First-principles data

Crystal & Space group & Case & Theory & Cell volume per atom [Å3/atom] & experimental value \\
\hline
Sn3Ge4Te7 & C2/m & +3% biaxial strain in the (010) plane & DFT (r2SCAN) & 30.3 & - \\
monoclinic InGa$_7$Se$_4$S$_4$ & Cm & +1% [010] uniaxial strain & PET-OMAD-S+D3(BJ) (machine-learned potential) & 22.3 & - \\
orthorhombic SnSi$_2$O$_6$ & C222 & - & rigid-ion Morse (force field) & 16.8 & - \\
tetragonal Ga$_4$Sn$_3$Si & I$\bar{4}$2m & - & PET-OMAD-S (machine-learned potential) & 21.2 & - \\
orthorhombic Lu$_2$Ni$_3$Si$_5$ & Ibam & - & DFT (PBE) & 14.7 & - \\
rhombohedral Fe$_5$Co$_4$Ni & R$\bar{3}$m & biaxially strained by +0.75% in the (0001) plane & MACE-MPA-0 (machine-learned potential) & 11.8 & - \\
orthorhombic silver aluminum oxide & Pna2$_1$ & biaxially strained by -1.2% in the (010) plane & WC & 12.5 & unstrained AgAlO2 (Pna21): volume 12.73 Å³/atom (diffraction) \\
hexagonal InAlO$_3$ & P6$_3$/mmc & - & DFT (r2SCAN) & 10.9 & - \\
Cu3Au-type PaIr$_3$ & - & biaxially strained by -1.2% in the (001) plane & r2SCAN+SOC & 16.5 & unstrained PaIr3 (Pm-3m): volume 16.57 Å³/atom (diffraction) \\
triclinic Li$_2$BiPF$_{12}$ & P$\bar{1}$ & - & DFT (r2SCAN) & 12.1 & - \\
monoclinic Na$_6$LiCuS$_4$ & C2/m & - & PET-MAD-S 1.6 (machine-learned potential) & 22.4 & - \\
orthorhombic PdNiSi$_2$ & Pmn2$_1$ & +2% [001] uniaxial strain & PET-OMat-S (machine-learned potential) & 13.7 & - \\